DFT results

wurtzite AlSb (space group #186)
functional: DFT (PBEsol)
elastic stiffness c13: 26.88 GPa
elastic stiffness c33: 111.0 GPa
elastic stiffness c44: 22.92 GPa
ν_VRH: 0.275
empirically predicted hardness HV: 4.306 GPa
polycrystalline longitudinal elastic wave velocity vl: 4.654 km/s
experiment: AlSb (F-43m): Poisson's ratio = 0.268 (isotropic average of measured elastic constants), Knoop hardness = 4 GPa, longitudinal speed of sound = 4.85 km/s (298 K)

rutile GeO2
functional: DFT (PBEsol)
elastic stiffness c13: 166.8 GPa
elastic stiffness c33: 533.4 GPa
elastic stiffness c44: 142.2 GPa
ν_VRH: 0.258
polycrystalline longitudinal elastic wave velocity vl: 8.152 km/s
polycrystalline shear wave velocity: 4.659 km/s
experiment: C13 = 187.4 GPa (rutile structure, 298 K), C33 = 599.4 GPa (single crystal, ultrasonics), C44 = 161.5 GPa (rutile structure, 298 K), Poisson's ratio = 0.256 (rutile, 293 K, Hill average of single-crystal elastic constants, ultrasonic pulse), longitudinal speed of sound = 8.56 km/s (rutile, 293 K, Hill average of single-crystal elastic constants, ultrasonic pulse), transverse speed of sound = 4.85 km/s (rutile, polycrystal)

tetragonal CoGa2Ru (space group #123)
functional: DFT (PBE)
elastic stiffness c13: 146.7 GPa
elastic stiffness c33: 292.1 GPa
elastic stiffness c44: 99.33 GPa
ν_VRH: 0.303
polycrystalline longitudinal elastic wave velocity vl: 5.671 km/s
polycrystalline shear wave velocity: 3.016 km/s

tetragonal NbRu2Ta (space group #123)
functional: DFT (PBEsol)
elastic stiffness c13: 198.3 GPa
elastic stiffness c33: 353.0 GPa
elastic stiffness c44: 80.25 GPa
orientationally averaged unscreened plasma frequency: 5.765 eV
unscreened plasma energy in the basal plane: 5.833 eV
intraband plasma frequency ωp (E ∥ c): 5.627 eV

rhombohedral C2SiTi (space group #160)
functional: DFT (PBEsol)
elastic stiffness c13: 102.0 GPa
elastic stiffness c33: 372.6 GPa
elastic stiffness c44: 23.51 GPa
ν_VRH: 0.348

hexagonal AlBaGe (space group #187)
functional: DFT (PBEsol)
elastic stiffness c13: 23.05 GPa
elastic stiffness c33: 70.01 GPa
elastic stiffness c44: 36.87 GPa
orientationally averaged unscreened plasma frequency: 3.467 eV
unscreened plasma energy in the basal plane: 3.870 eV
intraband plasma frequency ωp (E ∥ c): 2.470 eV

chalcopyrite AlCuTe2
functional: DFT (PBEsol)
elastic stiffness c13: 47.10 GPa
elastic stiffness c33: 79.31 GPa
elastic stiffness c44: 34.14 GPa
ν_VRH: 0.308
polycrystalline longitudinal elastic wave velocity vl: 4.143 km/s
polycrystalline shear wave velocity: 2.181 km/s

trigonal AuInPdSn (space group #156)
functional: DFT (PBEsol)
elastic stiffness c13: 86.30 GPa
elastic stiffness c33: 178.9 GPa
elastic stiffness c44: 46.04 GPa
orientationally averaged unscreened plasma frequency: 7.155 eV
unscreened plasma energy in the basal plane: 7.819 eV
intraband plasma frequency ωp (E ∥ c): 5.598 eV

ZrWC2 (space group P-6m2)
functional: DFT (PBEsol)
elastic stiffness c13: 165.8 GPa
elastic stiffness c33: 623.0 GPa
elastic stiffness c44: 118.8 GPa
orientationally averaged unscreened plasma frequency: 3.476 eV
unscreened plasma energy in the basal plane: 2.871 eV
intraband plasma frequency ωp (E ∥ c): 4.446 eV

trigonal La2SSe2 (space group #164)
functional: DFT (PBEsol)
remark: doubtful: it relaxed to a cell whose proportions differ from the given one's by over 8%
elastic stiffness c13: 53.64 GPa
elastic stiffness c33: 52.53 GPa
elastic stiffness c44: 37.58 GPa
ν_VRH: 0.403
polycrystalline longitudinal elastic wave velocity vl: 3.590 km/s
polycrystalline shear wave velocity: 1.449 km/s

α-Ti
functional: DFT (PBEsol)
elastic stiffness c13: 82.42 GPa
elastic stiffness c33: 200.3 GPa
elastic stiffness c44: 41.81 GPa
ν_VRH: 0.333
polycrystalline longitudinal elastic wave velocity vl: 6.120 km/s
polycrystalline shear wave velocity: 3.065 km/s
experiment: C13 = 69 GPa (hcp, single crystal, 298 K), C33 = 181 GPa (α (hcp), single crystal, 298 K), C44 = 46.5 GPa (α (hcp), single crystal, 298 K), Poisson's ratio = 0.32 (polycrystal, 295 K), longitudinal speed of sound = 6.07 km/s (polycrystal, 295 K), transverse speed of sound = 3182 m/s (293 K)

rhombohedral AsB2Sb (space group #160)
functional: DFT (PBEsol)
elastic stiffness c13: 39.19 GPa
elastic stiffness c33: 287.8 GPa
elastic stiffness c44: 92.24 GPa
ν_VRH: 0.167
empirically predicted hardness HV: 15.31 GPa
polycrystalline longitudinal elastic wave velocity vl: 6.632 km/s